First-principles data

r2SCAN run on AgAl5 [P4/mmm] finished: density of electronic states g(E) within roughly 0.2 eV on either side of the Fermi level = 0.342 states/eV per atom, direction-averaged Drude plasma frequency = 9.580 eV, ab-plane unscreened plasma frequency = 10.52 eV, ωp ∥ c = 7.364 eV, ρ × λ (directional average) = 7.128 10⁻¹⁶ Ω m², product of resistivity and electron mean free path in the ab plane = 6.039 10⁻¹⁶ Ω m²
PBEsol run on Ti3Ga [Pm-3n] finished: dimensionless electron–phonon coupling λel-ph = 0.627, mean free path le of conduction electrons at room temperature = 2.179 nm
r2SCAN run on KRbH₂Cl₄ [I422] finished: ΔEf = -1.44 eV per atom
HSE06 run on Li2ZrF6 [P-31m] finished: average volume per atom = 11.2 Å^3/atom; vs experimental value: volume = 11.12 Å³/atom (diffraction)
PET-OMAD-S (machine-learned potential) run on HfZrPtTeS5 [Cm] (remark: doubtful: it includes the strain energy of another functional's geometry) finished: mixing energy relative to HfZrPtS₆ and HfZrPtTe₆ in the Cm structure = -6.902 meV per atom
r2SCAN run on CdHgSe₂ [P3m1] finished: average volume per atom = 29.2 Å^3/atom
MACE-MPA-0+D3(BJ) (machine-learned potential) run on AlLuIn₂Se₆ [R3] finished: average volume per atom = 24.1 Å^3/atom
r²SCAN+SOC run on Zn₅Ga [P6̄m2] finished: calculated energy band gap = 0.00 eV
r²SCAN+D3(BJ) run on SnInBiSe [P3m1] (remark: doubtful: the gap is so narrow that the bands may be inverted) finished: me* = 0.37 m0
r2SCAN run on MgGeS₂ [R3̄m] finished: minimum optical phonon frequency ω_min at the Γ point (imaginary modes negative) = -32.71 cm⁻¹
PBEsol run on ZnMg₃S₄ [I4̄2m], on the lattice of Mg3ZnSe4 finished: minimum optical phonon frequency ω_min at the Γ point (imaginary modes negative) = 114.0 cm⁻¹, direction-averaged optical dielectric constant = 4.594, mean long-wavelength refractive index = 2.143, ne − no = 0.002
r2SCAN run on TaFeSr₂O₆ [Fm3̄m] (remark: not the ground state) finished: average volume per atom = 12.6 Å^3/atom; vs experimental value: TaFeSr2O6 (P21/c): volume = 12.57 Å³/atom (diffraction)